Calculated properties

Task: estimate the PET-OMat-S+D3(BJ) (machine-learned potential) result for C20H10N4O2 (space group No. 2) (at 1 GPa).
Answer: volume 9.4 Å³/atom
Experimentally, C20H10N4O2 (P-1) at ambient pressure has a volume of 10.30 Å³/atom (296 K, diffraction).

Q: What does PET-OMat-S (machine-learned potential) give for Ti5W2 intermetallic (space group No. 139)?
A: The volume is 16.9 Å³/atom.

Task: estimate the HSE06 result for Sc2MoS (space group R-3m).
Answer: volume 18.6 Å³/atom

Task: estimate the r²SCAN result for GeSi4C (space group No. 44) (uniaxial strain ε = +0.8% along [010]).
Answer: volume 17.0 Å³/atom

Task: estimate the r2SCAN+rVV10 result for VNbS2Se2 (space group No. 164) (FM spin arrangement).
Answer: volume 20.0 Å³/atom

Task: estimate the r²SCAN result for SrAg2F8 (strontium silver fluoride) (space group No. 97).
Answer: volume 15.8 Å³/atom

Q: What does PBEsol give for Hf2AgCuK2S6 (space group No. 38)?
A: The volume is 21.4 Å³/atom.

Q: What does r²SCAN give for Ta2WGe2 (tantalum tungsten germanide) (space group No. 127)?
A: The volume is 16.0 Å³/atom.

Q: What does rev-vdW-DF2 give for TeSe (space group P1) (-1% uniaxial strain along [100]) (remark: doubtful: it relaxed to a cell whose proportions differ from the given one's by over 8%)?
A: The volume is 28.8 Å³/atom.

Task: estimate the WC result for AlGaAsSb (space group No. 26).
Answer: volume 25.8 Å³/atom

Task: estimate the r²SCAN result for Ru2PtAl3 intermetallic (space group No. 65).
Answer: volume 13.5 Å³/atom

Task: estimate the rVV10 result for C18H12N2S2 (space group No. 2).
Answer: volume 10.4 Å³/atom